Calculated properties

cubic ZnTe (+1.2% uniaxial strain along [001]) was studied in r2SCAN, where its atomic volume equals 29 Å^3/atom. Measurements on unstrained ZnTe (F-43m) find a volume of 28.08 Å³/atom (diffraction). Within r2SCAN+SOC, orthorhombic MoW2Ti2Ta (Amm2, No. 38) is found to have a ΔHf of 0.0 eV/atom. Within optPBE-vdW, orthorhombic PdNbTiZr (Cmm2, No. 35) is found to have a calculated energy gap of 0.0 eV. wurtzite BAs (P63mc) (+1% biaxial strain in the (10-10) plane, other dimensions held) was studied in DD-r2SCANH, where its calculated lowest direct band-gap energy E_dir equals 2.900 eV. In experiments on unstrained BAs (zinc blende, F-43m), the smallest direct gap is 4.12 eV (300 K, spectroscopic ellipsometry). monoclinic Al2In4NSb5 (Pm, No. 6) was studied in PET-OMat-S (machine-learned potential), where its ΔHf equals 0.0 eV/atom. tetragonal MoTa2Si2 (P4/mbm, No. 127) was studied in PBEsol, where its frequency of the lowest Γ-point optical mode (negative values denote imaginary frequencies) equals 93.80 1/cm, its ab-plane electron-phonon resistivity at 300 K equals 40.10 uOhm cm, its ρc (phonon-limited, 300 K) equals 58.34 uOhm cm, its electron-phonon mass enhancement parameter λ equals 0.621 and its electron MFP at 300 K equals 3.313 nm. trigonal CuAsS (P-3m1, No. 164) (-2.4% biaxial strain in the (10-10) plane, other dimensions held) was studied in PBEsol, where its density of states within about 0.2 eV of the Fermi energy equals 0.253 states/eV per atom, its strain energy equals 13.04 meV/atom and its mean in-plane normal stress in the tension-positive convention equals -4.987 GPa. Within HSE06, orthorhombic AlNb (Pnma, No. 62) is found to have a calculated energy gap of 0.0 eV. AuAlS2 (R-3m) was studied in PBEsol, where its frequency of the lowest Γ-point optical mode (negative values denote imaginary frequencies) equals 88.25 1/cm, its mean high-frequency relative permittivity equals 8.133, its long-wavelength index of refraction (isotropic average) equals 2.852 and its birefringence Δn (ne − no) equals 0.366. Within PET-MAD-S 1.6 (machine-learned potential), rhombohedral PbSi3Ge4 (R3m, No. 160) is found to have a ΔHf of 0.1 eV/atom. monoclinic PtPbO4 (P2/m, No. 10) (on the lattice of SnPtO4) was studied in r2SCAN, where its calculated energy gap equals 0.9 eV. rhombohedral AlBiSb2S6 (R3m, No. 160) was studied in SCAN, where its calculated lowest direct band-gap energy E_dir equals 0.953 eV. Within r2SCAN50, orthorhombic ordered Cs2AuSb0.5P0.5 (Amm2, No. 38) is found to have an atomic volume of 39 Å^3/atom. KNaGe2H6 (Pm) was studied in r2SCAN, where its atomic volume equals 16 Å^3/atom. orthorhombic Pd8CuCo (Cmmm, No. 65) (at 9 GPa) was studied in vdW-DF, where its net magnetic moment μ equals 0.4 Bohr magnetons per atom. Within r2SCAN, hexagonal Y2O (P63mc, No. 186) is found to have a density of states within about 0.2 eV of the Fermi energy of 0.853 states/eV per atom. trigonal SnPb2S2Te (P3m1, No. 156) was studied in HSE06, where its calculated energy gap equals 0.6 eV. Within WC, double perovskite YNaCs2Br6 is found to have an atomic volume of 36 Å^3/atom. In experiments on it, the volume is 36.12 Å³/atom (diffraction). Within r2SCAN, tetragonal MgLi2GeTe4 (I-4, No. 82) (+1% biaxial strain in the (001) plane) is found to have a static relative permittivity of 8. orthorhombic Nb2B3 (Imm2, No. 44) was studied in r2SCAN-L, where its atomic volume equals 11 Å^3/atom. tetragonal Fr2AsOCl4F (I4mm, No. 107) (-0.8% uniaxial strain along [001]) was studied in r2SCAN+SOC, where its atomic volume equals 30 Å^3/atom. cubic BiIn (F-43m, No. 216) was studied in TM, where its density of states within about 0.2 eV of the Fermi energy equals 0.074 states/eV per atom. Within PET-OMAD-S (machine-learned potential), cubic NiCa2SbO6 (Fm-3m, No. 225) is found to have a K0 of 163 GPa. monoclinic NbNaOCl4 (C2, No. 5) was studied in BEEF-vdW, where its frequency of the lowest Γ-point optical mode (negative values denote imaginary frequencies) equals 51.40 1/cm.